Computed values

## copper(II) carbodiimide (space group P63/mmc)
PET-OMat-S (machine-learned potential) results
mean atomic volume: 10.3 Å3/atom
expt.: CuCN2 (Cmcm): volume = 10.86 Å³/atom (diffraction)

## MgZr4Co5 (space group P4/mmm)
LDA results
remark: doubtful
mean atomic volume: 14.6 Å3/atom

## Ba2Na3Se2Te2 (space group I4/mmm)
PBEsol results
mean atomic volume: 31.5 Å3/atom

## SnGePb4 (space group Cm), at 4 GPa
PBEsol results
mean atomic volume: 33.5 Å3/atom

## Cu3Au-type CrPt3, ε_biax = +1.5% in the (110) plane
CHGNet 0.3.0 (machine-learned potential) results
mean atomic volume: 15.2 Å3/atom
expt.: unstrained CrPt3 (Pm-3m): volume = 14.52 Å³/atom (diffraction)

## La6In2C (space group Fm-3m)
MACE-MPA-0 (machine-learned potential) results
mean atomic volume: 30.2 Å3/atom

## YAuOS (space group Cmme), +2% biaxial strain in the (001) plane
PBEsol results
mean atomic volume: 17.4 Å3/atom

## Ti2MnIr2PdAl2 (space group P-4m2)
PET-OMat-S (machine-learned potential) results
mean atomic volume: 14.1 Å3/atom

## ScHfP2 (space group R-3m)
PBEsol results
mean atomic volume: 17.7 Å3/atom

## W2Au (space group C2/m)
r²SCAN+rVV10 results
mean atomic volume: 16.2 Å3/atom

## Y2Co2CIn2 (space group C2/m)
r2SCAN results
mean atomic volume: 18.7 Å3/atom

## Ni2V2Si3Ge (space group P4mm)
AM05 results
mean atomic volume: 12.1 Å3/atom

## AgAl2Te4 (space group P-42m)
MACE-MPA-0 (machine-learned potential) results
mean atomic volume: 32.5 Å3/atom

## Y3GaO6 (space group Cmc21), at p = 10 GPa
PET-OMAD-S (machine-learned potential) results
mean atomic volume: 12.3 Å3/atom

## CaYSe2 (space group P4/mmm)
MS0 results
mean atomic volume: 24.9 Å3/atom

## KBiSTe (space group R3m)
optPBE-vdW results
mean atomic volume: 32.6 Å3/atom